DFT results

compound; space group; functional; result; expt.
rhombohedral Mg2PH; No. 166; vdW-DF; "shear modulus (VRH average) 24.77 GPa; Hill Young's modulus EH 62.49 GPa; C11 92.21 GPa; C12 16.27 GPa; C13 20.27 GPa"; -
tetragonal ordered PbS0.8Se0.2; No. 139; DFT-PBEsol; "shear modulus (VRH average) 32.27 GPa; Hill Young's modulus EH 81.78 GPa; C11 99.68 GPa; C12 60.80 GPa; C13 14.90 GPa"; -
triclinic Co3Pt6NiPd2; No. 2; EAM (force field); "shear modulus (VRH average) 70.59 GPa; Hill Young's modulus EH 193.8 GPa; maximum phonon frequency at Γ (simulation cell) 237.7 cm-1; Poisson's ratio (Voigt–Reuss–Hill average) 0.372; longitudinal wave speed cL in a polycrystal 4.582 km/s; speed of sound (shear waves, polycrystal) 2.067 km/s"; -
trigonal silver indium diselenide; No. 156; PET-OMat-S (machine-learned potential); "shear modulus (VRH average) 11.78 GPa; Hill Young's modulus EH 32.29 GPa; ΔE relative to I-42d 69.80 meV/atom; Poisson's ratio (Voigt–Reuss–Hill average) 0.370; longitudinal wave speed cL in a polycrystal 3.254 km/s; speed of sound (shear waves, polycrystal) 1.478 km/s"; AgInSe2 (tetragonal chalcopyrite, I-42d): longitudinal speed of sound = 3.296 km/s (ceramic, ultrasonic resonance interference), transverse speed of sound = 1.515 km/s (ceramic, ultrasonic resonance interference)
Cu2HgSiSe4; I-42m; PET-MAD-S 1.6 (machine-learned potential); "shear modulus (VRH average) 25.19 GPa; Hill Young's modulus EH 66.68 GPa; C11 85.18 GPa; C12 54.98 GPa; C13 52.05 GPa; C33 78.52 GPa"; -
monoclinic MgZrSiO5; No. 9; DFT-PBEsol; "shear modulus (VRH average) 59.03 GPa; Hill Young's modulus EH 150.4 GPa; Poisson's ratio (Voigt–Reuss–Hill average) 0.274; longitudinal wave speed cL in a polycrystal 7.082 km/s; speed of sound (shear waves, polycrystal) 3.950 km/s"; -
tetragonal NaBaNb2O6; No. 123; SevenNet-0 (machine-learned potential); "shear modulus (VRH average) 83.69 GPa; Hill Young's modulus EH 215.5 GPa; C11 276.1 GPa; C12 139.2 GPa; C13 91.76 GPa; C33 322.9 GPa"; -
K2Cu2SSe; Amm2; DFT-PBEsol; "shear modulus (VRH average) 9.08 GPa; Hill Young's modulus EH 23.55 GPa; Poisson's ratio (Voigt–Reuss–Hill average) 0.296; longitudinal wave speed cL in a polycrystal 3.170 km/s; speed of sound (shear waves, polycrystal) 1.706 km/s"; -
rhombohedral TiTa4; No. 166; EAM (force field); "shear modulus (VRH average) 61.40 GPa; Hill Young's modulus EH 164.2 GPa; C11 265.0 GPa; C12 127.5 GPa; C13 111.1 GPa; C33 278.5 GPa"; -
tetragonal TiCu4Al3; No. 139; MACE-MPA-0 (machine-learned potential); "shear modulus (VRH average) 52.23 GPa; Hill Young's modulus EH 138.1 GPa; C11 216.3 GPa; C12 65.36 GPa; C13 115.1 GPa; C33 144.8 GPa"; -
V3CN2; Amm2; MACE-MPA-0 (machine-learned potential); "shear modulus (VRH average) 77.36 GPa; Hill Young's modulus EH 210.6 GPa; Poisson's ratio (Voigt–Reuss–Hill average) 0.361; longitudinal wave speed cL in a polycrystal 7.993 km/s; speed of sound (shear waves, polycrystal) 3.729 km/s; Debye temperature from elastic wave velocities 588.3 K"; -
MgHgPb2P4; I-4; PET-MAD-S 1.6 (machine-learned potential); "shear modulus (VRH average) 21.84 GPa; Hill Young's modulus EH 58.04 GPa; C11 73.10 GPa; C12 48.63 GPa; C13 47.56 GPa; C33 74.58 GPa"; -
monoclinic Li5InO4; No. 10; DFT-PBEsol; "shear modulus (VRH average) 59.46 GPa; Hill Young's modulus EH 148.7 GPa; Poisson's ratio (Voigt–Reuss–Hill average) 0.251; longitudinal wave speed cL in a polycrystal 6.785 km/s; speed of sound (shear waves, polycrystal) 3.914 km/s"; -
trigonal Cd5ZnS2Te4; No. 156; Stillinger-Weber (force field); "shear modulus (VRH average) 24.30 GPa; Hill Young's modulus EH 62.60 GPa; C11 81.47 GPa; C12 32.16 GPa; C13 31.30 GPa; C33 91.18 GPa"; -
tetragonal LiAgIn2S4; No. 82; PET-MAD-S 1.6 (machine-learned potential); "shear modulus (VRH average) 15.21 GPa; Hill Young's modulus EH 41.10 GPa; C11 56.40 GPa; C12 38.22 GPa; C13 41.69 GPa; C33 59.21 GPa"; -
rhombohedral Sr3Mn2O8; No. 166; PET-OMat-S (machine-learned potential); "shear modulus (VRH average) 32.01 GPa; Hill Young's modulus EH 84.44 GPa; C11 111.0 GPa; C12 50.87 GPa; C13 54.67 GPa; C33 171.8 GPa"; -
Hf2ZrAgN; P4/mmm; PET-OMat-S (machine-learned potential); "shear modulus (VRH average) 76.56 GPa; Hill Young's modulus EH 197.3 GPa; C11 280.1 GPa; C12 103.9 GPa; C13 90.26 GPa; C33 273.2 GPa"; -
rhombohedral HgCd2S2Se; No. 160; DFT (LDA); "shear modulus (VRH average) 16.43 GPa; Hill Young's modulus EH 45.25 GPa; C11 84.65 GPa; C12 52.88 GPa; C13 45.56 GPa; C33 95.66 GPa"; -
monoclinic Cd4Mg2Se3STe2; No. 5; DFT-PBEsol; "shear modulus (VRH average) 14.44 GPa; Hill Young's modulus EH 39.32 GPa; Poisson's ratio (Voigt–Reuss–Hill average) 0.361; longitudinal wave speed cL in a polycrystal 3.684 km/s; speed of sound (shear waves, polycrystal) 1.717 km/s"; -
tetragonal ordered Ga0.25Al0.75N; No. 121; DFT-PBEsol; "shear modulus (VRH average) 115.7 GPa; Hill Young's modulus EH 290.5 GPa; C11 283.6 GPa; C12 155.8 GPa; C13 155.5 GPa"; -
hexagonal TiNiP; No. 194; PET-OMat-S (machine-learned potential); "shear modulus (VRH average) 75.44 GPa; Hill Young's modulus EH 197.3 GPa; C11 317.9 GPa; C12 183.9 GPa; C13 101.5 GPa; C33 206.4 GPa"; -
LaPdSi; P-6m2; PET-MAD-S 1.6 (machine-learned potential); "shear modulus (VRH average) 26.75 GPa; Hill Young's modulus EH 72.38 GPa; C11 133.9 GPa; C12 90.34 GPa; C13 56.38 GPa; C33 93.85 GPa"; -
tetragonal Ti2Pt2TlSb; No. 122; PET-OMat-S (machine-learned potential); "shear modulus (VRH average) 49.68 GPa; Hill Young's modulus EH 132.8 GPa; C11 186.8 GPa; C12 109.2 GPa; C13 109.0 GPa; C33 189.3 GPa"; -
Ti4GaSi; I422; MACE-MPA-0 (machine-learned potential); "shear modulus (VRH average) 55.68 GPa; Hill Young's modulus EH 147.9 GPa; C11 213.1 GPa; C12 133.3 GPa; C13 99.64 GPa; C33 202.3 GPa"; -